1. FeB-type titanium monosilicide: DFT (PBEsol) lattice constant a 6.451 Å, lattice constant b 3.622 Å, lattice constant c 4.963 Å, density 4.351 g/cm³, mean distance to the nearest neighbour 2.467 Å, shortest distance between two atoms 2.390 Å [expt.: a = 6.55, b = 3.64, c = 4.99 Å (published cell of synthetic TiSi, on the paper's own axes), density = 4.21 g/cm³ (X-ray)]
2. SiCO₄ (C222₁, #20), Ge substitutional on Si, substituted fraction x = 1/4: DFT (PBEsol) lattice constant a 6.277 Å, lattice constant b 6.284 Å, lattice constant c 6.282 Å, change in volume per atom 1.234 %